r2SCAN meta-GGA run on CoAs2 [Pnnm] finished: cell volume per atom = 15.3 A^3/atom; vs experiment: CoAs2 (P21/c): volume = 15.42 Å³/atom (diffraction)
DFT-LDA run on InGaAlP3 [Imm2] finished: calculated E_g^dir = 1.489 eV
rigid-ion Morse (force field) run on MgZnGeO4 [Imma], uniaxial strain ∥ [100]: +2%, transverse dimensions constant finished: ΔE vs. the undeformed cell = 4.141 meV per atom, uniaxial stress (tension positive) = 6.272 GPa
r2SCAN meta-GGA run on Mg2GeSiO6 [Cc] finished: hole eff. mass (directional harmonic avg.) = 2.323 m_0
PBE+D3 run on AlCl3 [C2/m], biaxial ε_∥ = -2.4%, (001) plane finished: calculated band gap = 5.04 eV
EAM (force field) run on TiNi2Au [Fm-3m] (remark: without LO-TO splitting) finished: highest Γ-point phonon frequency = 255 cm-1
HSE06@PBE run on chalcopyrite MgSiN2 [I-42d], -3.6% biaxial strain in the (001) plane finished: calculated band gap = 4.77 eV; vs experiment: unstrained MgSiN2 (wurtzite-type superstructure, orthorhombic, Pna21): band gap = 5.6 eV (powder, X-ray absorption and emission spectroscopy)
DFT (PBEsol) run on Ba2YInSe5 [Cmc2_1], (001)-plane biaxial strain: +4.5%, cell clamped out of plane finished: m_e* = 0.21 m_0
DFT (PBE) run on Li2NbBiO6 [R3] finished: cell volume per atom = 12.3 A^3/atom
MACE-MPA-0+D3(BJ) (machine-learned potential) run on HgZn3S2Se2 [Amm2], (010)-plane biaxial strain: +2%, cell clamped out of plane finished: ΔE vs. the undeformed cell = 7.978 meV per atom, average in-plane stress (tensile positive) = 2.685 GPa
DFT (PBE) run on In2GaAlN4 [P3m1], P3m1 ordering, 40% unlike pairs finished: lattice parameter a = 3.367 Å, length of lattice vector c = 11.06 Å, D_calc = 5.846 g/cm^3, average nearest-neighbour interatomic distance = 1.992 Å
DFT (PBEsol) run on CoRuV4 [P4/mmm] finished: cell volume per atom = 14.7 A^3/atom
MEAM (force field) run on Fe5Co2Ni3 [P2/m], +2% [010] uniaxial strain finished: ΔE vs. the undeformed cell = 2.543 meV per atom, uniaxial stress (tension positive) = 3.324 GPa
PW91+SOC run on TiMo [Cmmm], +1% [010] uniaxial strain finished: electronic density of states near the Fermi level (within about 0.2 eV) = 1.183 states/eV per atom, avg. Fermi velocity v_F = 4.417 10⁵ m/s
r2SCAN meta-GGA run on SnO, two-dimensional crystal (remark: doubtful) finished: hole eff. mass (directional harmonic avg.) = 1.116 m_0
DFT (PBEsol) run on gamma-Nb5Si3, (11-20)-plane biaxial strain: -3%, cell clamped out of plane finished: ΔE vs. the undeformed cell = 44.62 meV per atom, average in-plane stress (tensile positive) = -15.75 GPa
DFT (PBEsol) run on NaInS2 [I-42d] finished: D_calc = 3.208 g/cm^3, average nearest-neighbour interatomic distance = 2.538 Å, lattice parameter a = 6.476 Å, length of lattice vector c = 9.968 Å, ⟨d_NN⟩ (In site, 6-fold coordination) = 3.003 Å
DFT (PBEsol) run on CsCl-type LuHg [Pm-3m] finished: electronic density of states near the Fermi level (within about 0.2 eV) = 0.717 states/eV per atom, avg. Fermi velocity v_F = 4.981 10⁵ m/s, Drude plasma energy ħω_p averaged over directions = 5.146 eV, bulk resistivity × MFP, directional mean = 11.91 10⁻¹⁶ Ω m²
DFT (PBEsol) run on BaSrNbTiO6 [P4mm], +1.2% biaxial strain in the (001) plane finished: (001) out-of-plane strain = -0.659 %
revTPSS run on 2H-SiC, 12 GPa, wurtzite starting geometry finished: cell volume per atom = 9.8 A^3/atom; vs experiment: SiC (P63mc) at ambient pressure: volume = 10.34 Å³/atom (diffraction)
MACE-MPA-0+D3(BJ) (machine-learned potential) run on Al3GaN4 [Pm-3m], biaxial ε_∥ = +0.75%, (001) plane finished: ΔE vs. the undeformed cell = 1.252 meV per atom, average in-plane stress (tensile positive) = 3.053 GPa
DFT (PBE) run on Ga2Se2Te, sheet, on the lattice of Sb2Se2Te finished: average nearest-neighbour interatomic distance = 2.745 Å, out-of-plane distance between the outermost atoms = 5.932 Å, ⟨d_NN⟩ (Ga site, 6-fold coordination) = 2.826 Å
DFT-LDA run on Sr2SnTiO6 [I4/m], -1.5% biaxial strain in the (100) plane finished: cell volume per atom = 12.0 A^3/atom
HSEsol run on Hf2GeSiO8 [C2/m] finished: calculated E_g^dir = 3.248 eV
HSE06@PBE run on senarmontite (Sb2O3), (001)-plane biaxial strain: +1%, cell clamped out of plane finished: calculated E_g^dir = 4.258 eV; vs experiment: unstrained Sb2O3 (orthorhombic, Pccn): optical gap = 3.3 eV
PET-OMat-S (machine-learned potential) run on Sn6BiAs3 [R-3m] (remark: without LO-TO splitting) finished: highest Γ-point phonon frequency = 114 cm-1
HSE06@PBE run on beta-Ge3N4 [P6_3/m], (0001)-plane biaxial strain: +1.5%, cell clamped out of plane finished: calculated E_g^dir = 3.189 eV
HSE03 run on rutile TiO2 [P42/mnm], +1.2% biaxial strain in the (001) plane finished: calculated band gap = 3.10 eV; vs experiment: unstrained TiO2 (rutile, P42/mnm): band gap = 3.1 eV
PET-OMat-S (machine-learned potential) run on DyFeCo4 [P-6m2] finished: elastic modulus C44 = 56.43 GPa, Voigt-Reuss-Hill Poisson ratio ν_VRH = 0.307, polycrystalline longitudinal sound velocity = 4.831 km s⁻¹, aggregate shear-wave velocity V_S = 2.551 km s⁻¹, elastic-constant Debye temperature T_D = 353.4 K
PBE0 run on In4AlP2Sb3 [Imm2], biaxial ε_∥ = +0.5%, (001) plane finished: calculated E_g^dir = 1.190 eV
HSE06@PBE run on Zr4S5Se3, two-dimensional crystal, ε_biax = +3.2% in plane finished: calculated band gap = 1.99 eV
MACE-MPA-0 (machine-learned potential) run on YCrO3 [Pnma], -1.5% biaxial strain in the (001) plane, other dimensions held (remark: not the ground state) finished: ΔE vs. the undeformed cell = 7.362 meV per atom, average in-plane stress (tensile positive) = -7.095 GPa